monoclinic MgSiO<sub>3</sub> (magnesium metasilicate) (C2/m) was studied in PBEsol0, where its theoretical VBM–CBM gap equals 6.91 eV. As measured, MgSiO3 (enstatite, Pbca) has a band gap of 8.8 eV (300 K, normal-incidence specular reflectance). Within GGA-PBE, the (11-20) surface of TaC (P63mc) (5.1 Å film) is found to have a theoretical VBM–CBM gap of 0.00 eV. monoclinic ordered Mo<sub>0.5</sub>W<sub>0.5</sub>S<sub>2</sub> (C2/m) was studied in vdW-DF-C09, where its theoretical VBM–CBM gap equals 0.80 eV. Measurements on Mo0.5W0.5S2 (alloy, P63/mmc) find a band gap of 1.4 eV (photoluminescence at ambient conditions). Within HSEsol, an atomically thin sheet of PbZn<sub>2</sub>GeO<sub>4</sub> is found to have a theoretical VBM–CBM gap of 2.82 eV. An atomically thin sheet of rhombohedral VS<sub>2</sub> (vanadium disulfide) (R-3m) (thickness of 2 layers) was studied in r²SCAN, where its theoretical VBM–CBM gap equals 0.00 eV. An atomically thin sheet of ZnGeO<sub>2</sub> was studied in AM05, where its theoretical VBM–CBM gap equals 1.82 eV. Within r²SCAN, triclinic Sn<sub>2</sub>Ge<sub>4</sub>TeSe<sub>5</sub> (P1) is found to have a theoretical VBM–CBM gap of 0.22 eV. The (001) surface of monoclinic IrTiSi<sub>2</sub> (P2<sub>1</sub>/m) (t<sub>film</sub> = 6.0 Å) was studied in LDA, where its theoretical VBM–CBM gap equals 0.00 eV.